Task: estimate the LDA result for IrAsTe [Pmn2₁, orthorhombic].
Answer: formation enthalpy -0.3 eV per atom

Task: estimate the r²SCAN result for hexagonal yttrium oxide [P3̄m1, trigonal] (remark: without LO-TO splitting).
Answer: highest Γ-point phonon frequency 504 1/cm
In the lab, Y2O3 (Ia-3) shows a highest zone-centre phonon of 592 cm⁻¹ (powder, Raman).

Q: What does mBEEF give for baddeleyite titanium dioxide (strained +4.5% in shear between [100] and [010])?
A: The strain-induced change in total energy is 6.894 meV per atom and the τ_shear is 5.093 GPa.

Task: estimate the SevenNet-0 (machine-learned potential) result for LaTaN2O [Ima2] (remark: doubtful).
Answer: lowest zone-center optical phonon frequency (negative if imaginary) 35.48 1/cm